Calculated properties

Compound, Space group, Case, experimental value, Theory, Remark, "Calculated smallest direct band-gap energy E_g,dir [eV]"
BaIn2O4, P21/c, -, "band gap 2.8 eV (monoclinic, powder, diffuse reflectance)", PBE0, -, 3.50
Ruddlesden-Popper Ba3Zr2S7, P4_2/mnm, based on the r²SCAN-rVV10 crystal structure, "band gap 1.28 eV (single crystal, 295 K, photoluminescence peak)", G0W0@r2SCAN, -, 1.97
Cu2ZnSnS4, I-4, -, -, PBEsol, -, 0.12
RuIn3, P4_2/mnm, with r2SCAN cell and atomic positions, -, LC-ωPBE, -, 4.84
cubic SrF2, Fm-3m, -, -, PBE+D3, -, 7.00
CaO (calcium oxide), -, -, "smallest direct gap 6.88 eV (NaCl type, single crystal, 2 K, direct gap at X point)", B3LYP, -, 6.08
CsSbS2, P21/c, on the r2SCAN+rVV10 structure, -, HISS, -, 3.11
Ba2GaSe4, P21/c, -, band gap 1.63 eV (UV/vis/NIR diffuse reflectance), HSE06+D3, -, 1.90
o-silicon phosphide, -, based on the r²SCAN-rVV10 crystal structure, band gap 1.71 eV, r2SCANh, -, 2.06
rock-salt rubidium fluoride, -, with r2SCAN cell and atomic positions, band gap 10.3 eV, DD-r2SCANH with spin-orbit coupling, -, 11.30
PtSe2, P-3m1, on the r2SCAN structure, -, G0W0@HSE06, -, 1.43
trigonal selenium, P3_221, -, smallest direct gap 1.95 eV (at an unstated temperature), LDA, -, 0.27
LaRhO3, Pnma, on the r2SCAN structure, band gap 1.35 eV, HSE06 with spin-orbit coupling, -, 2.12
zinc-blende beryllium sulfide, -, with r2SCAN cell and atomic positions, -, PBE0, -, 7.52
palmierite-type strontium phosphate, -, -, -, LDA, -, 5.95
orthorhombic lanthanum indate, -, -, -, r2SCAN+D4, -, 3.55
Li2In2SiS6, Cc, -, band gap 3.61 eV, HSE06, -, 3.30
ZnTe, F-43m, on the r2SCAN+rVV10 structure, band gap 2.2 eV (approximate), PBE0, -, 2.93
RbInS2, C2/c, -, -, revPBE+D3, -, 2.33
tetragonal KN3, I4/mcm, -, -, r2SCAN0, -, 6.62
CsB3O5, P212121, on the r2SCAN structure, optical gap 7.42 eV (absorption edge), G0W0@PBE, -, 8.59
Dy2O3 (dysprosium oxide), Ia-3, -, band gap 4.9 eV, HSE06, 4f levels left out, 5.51
ZnSe (zinc selenide), -, -, "band gap 2.67 eV (300 K, direct)", r2SCANh, -, 2.47
rock-salt lead telluride, -, based on the r²SCAN-rVV10 crystal structure, "smallest direct gap 0.32 eV (rocksalt, 300 K, direct)", HSE06 with spin-orbit coupling, -, 0.19
ZnCo2O4, Fd-3m, on the r2SCAN+U structure, "ZnCo2O4 (Fd-3m): band gap 1.3 eV (film, x-ray photoemission and absorption with optical spectroscopy)", an optimally tuned hybrid with spin-orbit coupling, -, 2.41
AsSeI, P2_1/c, -, -, PBE0, it relaxed far from the starting structure, 3.31
Dy3Ga5O12 (dysprosium gallium garnet), Ia-3d, -, -, PBE0, 4f levels left out, 6.01
B1 silver bromide, -, -, "AgBr (phase not stated): smallest direct gap 4.44 eV (4.2 K, exciton peak plus binding energy, optical absorption)", r2SCAN, -, 3.17
half-Heusler DyNiSb, -, -, -, MS2, 4f levels left out, 1.32
CaF2 (calcium fluoride), Fm-3m, -, smallest direct gap 12.1 eV (far-UV reflectance), HSE06, -, 9.61
Sr2Si5N8, Pmn2_1, -, "band gap 4.68 eV (orthorhombic, powder, diffuse reflection spectroscopy)", r2SCANh, -, 4.48
chalcopyrite manganese germanium diphosphide, -, with r2SCAN cell and atomic positions, -, HLE17, -, 1.85